Crystal; Symmetry; Case; measured; Theory; Atomic volume [A^3/atom]
TaNb3AsBi3; Pmm2; +1.2% [010] uniaxial strain; -; MACE-MPA-0 (machine-learned potential); 21.7
SrCa2LaNi; P4/mmm; (100) biaxial strain, ε = -1.5%; -; PBEsol; 34.0
TiV2Cr; P4/mmm; -; -; MACE-MPA-0 (machine-learned potential); 13.7
Fe2NiSn; F-43m; -; -; r2SCAN+rVV10; 13.3
YCuInAl4; P4/mmm; -; -; r2SCAN+SOC; 18.8
Ba2AlTaO6; P4/mmm; -; -; r2SCAN; 12.9
Hg4RhNi; I4/mmm; -; -; PBEsol; 20.0
ZnSc4Zr; P4/mmm; -; -; PBEsol; 21.6
Rb3As; Fm-3m; -; -; PET-OMAD-S (machine-learned potential); 36.9
In2GaAl2N5; I-4m2; -; -; OFR2; 12.5
HfTiSi; P4/nmm; -; -; PBEsol; 16.7
RbNaS; P4/nmm; +0.5% [001] uniaxial strain; unstrained RbNaS (P4/nmm): volume 27.78 Å³/atom (diffraction); PBEsol; 27.2
SRO; I4/mcm; -; SrRuO3 (Pnma): volume 12.08 Å³/atom (diffraction); mBEEF; 12.2
K2ZrTaO6; Fm-3m; -; -; SevenNet-l3i5 (machine-learned potential); 14.1
SnGeSi3; R3m; -; -; PET-OMat-S (machine-learned potential); 23.9
CsRb3Te2; P-4m2; -; -; PBEsol; 51.7
ZrTa3Si2; Fmm2; -; -; r2SCAN+SOC; 16.7
Ti3Ir2NiZn3; P-62m; -; -; PBEsol; 14.1
Ta5Mo; C2/m; -; -; PET-OMat-S (machine-learned potential); 17.8
SrFeRhP2; I-4m2; -; -; rev-vdW-DF2; 17.4
Sn2ReMoS8; P3m1; -; -; rVV10; 20.8
Pb3Sn2SeTe4; I4mm; +2.4% [100] uniaxial strain; -; PET-OMAD-S (machine-learned potential); 31.7
AgHg2BS4; Pmn21; -; -; BEEF-vdW; 22.0
In3GaAsPSb2; Cm; -0.5% biaxial strain in the (001) plane; -; r2SCAN; 29.3
NiPt5Fe2; I4/mmm; (001) biaxial strain, ε = -3.6%; -; r2SCAN+rVV10; 13.6
TiVCo2Sb2; P-4m2; -; -; PET-OMat-S (machine-learned potential); 16.7
NaLiAl2Te4; I-4; -; -; r2SCAN+D3(BJ); 31.6
KZrSbO5; C2/c; -; -; r2SCAN; 15.8
InAl2P2Sb; Cm; -; -; r2SCAN; 24.8
Hf2S3Se; Pm; -0.75% biaxial strain in the (100) plane; -; LDA; 21.1
Tl2BaSn2Te4; C2/m; -; -; r2SCAN+SOC; 37.0
KLi2BN2; I4/mmm; -; -; optB88-vdW; 11.9